Calculated properties

Crystal & Space group & Case & Functional & Remark & Result & experimental value \\
\hline
Na2CoF2Cl2 & C2/m, No. 12 & parallel magnetic moments & DFT-PBEsol & - & largest spin moment on one atom 2.536 μB & - \\
TiRuAl5 & P4/mmm, No. 123 & -3% biaxial strain parallel to (001) & PET-OMAD-S (machine-learned potential) & - & volume 15.3 Å³/atom & - \\
marcasite-type NiSe2 & Pnnm, No. 58 & - & PET-OMat-S (machine-learned potential) & - & volume 18.1 Å³/atom & NiSe2 (Pa-3): volume = 17.65 Å³/atom (diffraction) \\
Na5NpO6 & C2/m, No. 12 & - & DFT-r2SCAN & doubtful & hole mass (harmonic mean over directions) 3.240 m_e & - \\
Pt2NiAgCo8 & P2/m & - & DFT-PBEsol & - & density of states within about 0.4 eV of the Fermi level 1.086 states/eV per atom; spin polarisation near the Fermi level -64.09 %; largest spin moment on one atom 1.768 μB & - \\
CoAgRu6 & P2/m & - & DFT-r2SCAN & - & density of states within about 0.2 eV of the Fermi level 0.982 states/eV per atom; spin polarisation near the Fermi level -8.30 %; largest spin moment on one atom 2.037 μB & - \\
C18H14N2O2Se2 & P21/c & - & SevenNet-0+D3(BJ) (machine-learned potential) & - & lowest optical phonon at the zone centre (negative if imaginary) 24.13 cm⁻¹ & - \\
Sr2LaNbO6 & C2/m, No. 12 & - & evGW@r2SCAN & - & calculated band gap 5.43 eV & - \\